Computed values

Crystal & Space group & Case & Functional & Remark & Net moment [μB per atom] & measured \\
\hline
vanadium(IV) selenide (VSe2) & - & ultrathin sheet & GGA-PBE & doubtful & 0.25 & - \\
CuPtCoMn & Pmmm & - & LDA & - & 1.33 & - \\
Co2IrRu & C2/m & +1.6% strain along the [010] axis, no transverse cell relaxation & GGA-PBE & doubtful & 0.68 & - \\
manganese gallium oxide (MnGa2O4) & Fd-3m & - & MS2 & - & 0.00 & - \\
nickelous oxide (NiO) & Fm-3m & - & LDA & not the ground state & 0.00 & - \\
NbRuSr2O6 & P4/mmm & - & GGA-PBE & - & 0.12 & - \\
PbCuF6 & P-1 & - & r²SCAN & - & 0.12 & - \\
MgNiFe4O8 & R3m & - & WC & - & 0.82 & MgNiFe4O8 (alloy, Fd-3m): saturation moment per atom = 0.2132 μB (nanostructure, 5 K, SQUID saturation magnetization) \\
perovskite FeTiO3 & - & (100) plane strained biaxially by +2%, remaining dimensions unchanged & GGA-PBEsol & not the ground state & 0.80 & - \\
CrNaP2S7 & C2 & (001)-plane biaxial strain: +1.2% & GGA-PBE & - & 0.27 & - \\
Ru2ZrN3 & I4/mmm & - & GGA-PBE & - & 0.21 & - \\
MnTe & Fm-3m & - & HSEsol & not the ground state & 2.48 & - \\